Simulation summary

With HSE06@PBE, we obtain for SrLaGaO4 (strontium lanthanum gallate) [#107] ((100) plane strained biaxially by -1%) a calculated energy gap of 5.22 eV.
Calculations on HfGeN2 [#123] with RPBE yield a calculated energy gap of 0.00 eV.
Calculations on an atomically thin sheet of LuNbN2Br2 (in the ScNbN2Br2 lattice) with PBEsol yield a calculated energy gap of 0.86 eV.
Calculations on LiAg3O2 [#72] with PBE+D3(BJ) yield a calculated energy gap of 0.80 eV.
With PBEsol, we obtain for CuSbOS [#160] (under 2 GPa pressure) a calculated energy gap of 0.65 eV.
With PBEsol, we obtain for BaCdOS [#63] (in the BaZnOS lattice) a calculated energy gap of 1.93 eV.
Calculations on zinc blende ZnSe ((001) plane strained biaxially by +2.4%) with PBEsol0 yield a calculated energy gap of 2.49 eV. Experimentally, unstrained ZnSe (F-43m) has a band gap of 2.7 eV (bulk).
Calculations on Ba4Ti3O10 [#64] with PBEsol yield a calculated energy gap of 1.93 eV.
With PBEsol, we obtain for MgAl2S4 [Pnma] a calculated energy gap of 2.95 eV. As measured, MgAl2S4 (Pnma) has a band gap of 4.33 eV (single crystal, 13 K, optical absorption).
Calculations on PbMgSSe [R3m] (at 2 GPa) with r2SCAN+rVV10 yield a calculated energy gap of 1.93 eV.
With PBE, we obtain for BiVSe4 [#187] a calculated energy gap of 0.00 eV.
Calculations on CaBi2Pb [#123] with LDA yield a calculated energy gap of 0.00 eV.
With PBE, we obtain for Ag4AuNiSn2 [P-4m2] (on the lattice of Ag4CuNiSn2) a calculated energy gap of 0.00 eV.
With HSE06@PBE, we obtain for GeSi2O6 [#5] (under uniaxial strain of -2% in the [001] direction) a calculated energy gap of 6.48 eV.
Calculations on ordered Mg0.5Zn0.5HfO3 [#146] ((0001) plane strained biaxially by -1.6%) with GLLB-SC yield a calculated energy gap of 7.63 eV.
Calculations on PtSn2 [#225] (in the PtAl2 lattice) with WC yield a calculated energy gap of 0.00 eV.
Calculations on zinc-blende ZnS [F-43m] (at 6 GPa) with GW (G₀W₀@PBEsol) yield a calculated energy gap of 3.44 eV. In the lab, ZnS (zincblende, F-43m) at ambient pressure shows a band gap of 3.54 eV (300 K, direct).
Calculations on Sc2GaN3 [#164] (in the Sc2InN3 lattice) with LDA yield a calculated energy gap of 0.77 eV.
Calculations on wurtzite-derived Zn3WN4 ((100)-plane biaxial strain: -3.6%, cell clamped out of plane) with PBE0@PBE yield a calculated energy gap of 4.89 eV. In experiments on unstrained Zn3WN4 (Pmn21), the band gap is 4.0 eV (powder, diffuse reflectance).
With HSE06@PBE, we obtain for BaCaHf2O6 [P4/mmm] (at 3 GPa) a calculated energy gap of 5.42 eV.
Calculations on AgBiSCl2 [#63] with r2SCAN yield a calculated energy gap of 1.33 eV.
With rev-vdW-DF2, we obtain for HfSnS2Se2 [#6] (under 3 GPa pressure) a calculated energy gap of 0.00 eV.
With r2SCAN, we obtain for W3Nb5 [#35] a calculated energy gap of 0.00 eV.
Calculations on AgCu2AuSn2 [#107] with WC yield a calculated energy gap of 0.00 eV.
With PBE, we obtain for MnO (manganese(II) oxide) [#166] ((0001) plane strained biaxially by -1%) a calculated energy gap of 0.91 eV. Experiment gives unstrained MnO (Fm-3m) a band gap of 3.6 eV (298 K).
Calculations on WZ indium phosphide (under uniaxial strain of -1.6% in the [1-100] direction) with GW (G₀W₀@PBEsol) yield a calculated energy gap of 1.16 eV. Experiment gives InP (P63mc) a band gap of 1.42 eV (nanostructure, 300 K, photoluminescence).
With HSE06@PBE, we obtain for InAl5As6 [Pmm2] a calculated energy gap of 1.90 eV.
Calculations on ordered CdS0.6Se0.4 [#160] with PBEsol yield a calculated energy gap of 0.57 eV.
Calculations on an atomically thin sheet of ordered Sn0.5Ge0.5Sb2Te4 with HSE06@PBE yield a calculated energy gap of 0.43 eV.
With PBE, we obtain for 2H-Si0.5Ge0.5 a calculated energy gap of 0.44 eV. Measurements on Si0.5Ge0.5 (alloy, amorphous) find an optical gap of 1.45 eV (film, hydrogenated a-Si,Ge:H, about 50 at.% Ge, glow discharge, Tauc plot).
With r2SCAN, we obtain for ordered Ta0.5Nb0.5P [#7] ((001)-plane biaxial strain: +1.5%, cell clamped out of plane) a calculated energy gap of 0.00 eV.
Calculations on HfSiO4 (hafnium silicate) [#216] (under uniaxial strain of -3.6% in the [111] direction) with HSE06@PBE yield a calculated energy gap of 6.35 eV. In the lab, unstrained HfSiO4 (amorphous) shows a band gap of 6.0 eV.